DFT results

We ran HSE06 hybrid DFT on RuAsP (Pmn2_1) ((001) biaxial strain, ε = +2%) and found that its calculated electronic band gap is 0.9 eV. In the lab, unstrained RuAsP (phase not stated) shows a band gap of 0.8 eV.
When SiO2 (I-42d) (+3% uniaxial strain along [110], other dimensions held) is calculated with HISS, the calculated electronic band gap is 8.4 eV. As measured, unstrained SiO2 (phase not stated) has a band gap of 9.0 eV (300 K).
We ran RS-DDH on Zr2Sn2PtS10 (P-3m1) (at a pressure of 0.5 GPa) and found that its calculated electronic band gap is 1.3 eV.
When Y2O2Te (I4/mmm) is calculated with SCAN0, the calculated electronic band gap is 2.6 eV.
We ran TASK on SrPb2S3 (P-3m1) (on the lattice of SrPb2Se3) and found that its calculated electronic band gap is 2.5 eV.
We ran HISS on HfTaTi3Ir (R3m) and found that its calculated electronic band gap is 0.0 eV.
When CdP2O6 (P-31m) is calculated with DSH, the calculated electronic band gap is 8.0 eV.
We ran TPSS on AgSc4Zr (P4/mmm) (keeping the MgSc4Zr lattice) and found that its calculated electronic band gap is 0.0 eV.
We ran DFT-LDA on K4PdP2S8 (P-1) and found that its calculated electronic band gap is 1.7 eV.
We ran r2SCAN+SOC on Y3Au2Ga (P4/mmm) (under uniaxial strain of +1.5% in the [100] direction, other dimensions fixed) and found that its calculated electronic band gap is 0.0 eV.
When IrPdSi2 (Pmn21) is calculated with HISS, the calculated electronic band gap is 0.0 eV.
When MgZnO2 (C2/m) is calculated with r2SCAN meta-GGA, the calculated electronic band gap is 2.9 eV. Experimentally, MgZnO2 (alloy, P63mc) has a band gap of 4.5 eV (film).